U2Co2Sn (P4/mbm): theory against experiment

Lattice constant a. Calculations give 7.216 Å with PBEsol. Experiment gives 7.208 Å (X-ray diffraction).

Lattice constant c. Calculations give 3.343 Å with PBEsol. In the lab it is 3.606 Å (X-ray diffraction).